When the YTeF (100) surface (space group P4/nmm, No. 129) (6.1 Å thick) is calculated with PBE0@PBE, the ionization potential (IP) is 4.82 eV.
We ran DFT (PBE) on TiSi (space group Cmmm, No. 65) (remark: doubtful: it includes the strain energy of another functional's geometry) and found that its formation energy is -0.53 eV per atom. As measured, TiSi (Pnma) has a formation enthalpy of -39.2 kcal/mol (298 K).
We ran MACE-MPA-0 (machine-learned potential) on Li3In (space group Fm-3m) and found that its volume per atom is 18.8 Å^3/atom.
When Ta substituting for Mo in TiMoSi (space group Ima2) (12.5% Ta) is calculated with r2SCAN+rVV10, the density of electronic states g(E) within roughly 0.4 eV on either side of the Fermi level is 0.683 states/eV per atom.
When Cs₂LiGaH₅F (space group Cm, No. 8) is calculated with PET-MAD-S 1.6 (machine-learned potential) (remark: doubtful: the cell and its end members may not have kept one structure), the mixing energy relative to Cs₂LiGaF₆ and Cs₂LiGaH₆ in the P-3m1 structure is -25.18 meV/atom.
When the Sr₃CrN₃ (0001) surface (space group P6₃/m, No. 176) (13.0 Å thick) is calculated with r2SCAN meta-GGA (remark: doubtful: a reported test of magnetic order or of stability may not show what is said of it), the surface energy per unit area is 0.74 J m⁻².
When the CeNi₂SiGe (100) surface (space group I4mm, No. 107) (8.2 Å thick) is calculated with DFT (PBE), the workfunction is 3.90 eV.
When the B_{C} defect (next to 4 Si) in GeSi₂C₂Sn (space group P3m1, No. 156) (1 of 8 replaced) is calculated with r2SCAN meta-GGA, the substitution energy E_sub is -0.79 eV.
When LiAg₃ (space group P6₃/mmc, No. 194) (with +3% equibiaxial strain applied parallel to (0001)) is calculated with WC, the density of electronic states g(E) within roughly 0.4 eV on either side of the Fermi level is 0.296 states/eV per atom.
We ran DFT (PBEsol) on F substituting for O (next to 1 Si and 2 Ti) in TiSiO4 (space group Cmmm) (25% F) (remark: doubtful) and found that its computed max. energy gap near EF is 1.556 eV.
When Ti₂AlC MAX phase is calculated with DFT (PBE), the length of lattice vector a is 3.067 Å and the cell length c is 13.73 Å. As measured, it has a = 3.04, c = 13.6 Å (powder, XRD).
When a two-dimensional crystal of WMo₂S₆ is calculated with DFT (PBEsol), the ionization potential (IP) is 5.89 eV.